Calculated properties

Compound, Space group, System, expt., Method, Computed bandgap energy [eV]
Pd₃Au₄FeMn, #1, -, -, PBEsol+DMFT, 0.00
ordered Hf₀.₂₅Ti₀.₇₅O₂, #8, (100) plane strained biaxially by -1%, -, PBE0, 4.57
TiS₂ (titanium disulfide), #137, -, "TiS2 (C6, P-3m1): optical gap = 0.7 eV (298 K, Ti1+xS2, x near 0)", HSE06+D3(BJ), 1.83
Cu2ZnSnS2Se2, P1, -, -, HSE06 hybrid DFT, 0.94
SnBePAs, #24, -, -, HSE06 hybrid DFT, 1.27
alpha-PbO2-type tin dioxide, -, (100) plane strained biaxially by -1.5%, "SnO2 (Pbcn): band gap = 3.74 eV (film, optical transmission)", HSE06 hybrid DFT, 3.19
C₆H₆N₂O₂Te, #2, at 1.5 GPa, -, HSE06+D3(BJ), 2.90
SnTe₂ (tin ditelluride), #227, -, -, HSE06 hybrid DFT, 0.00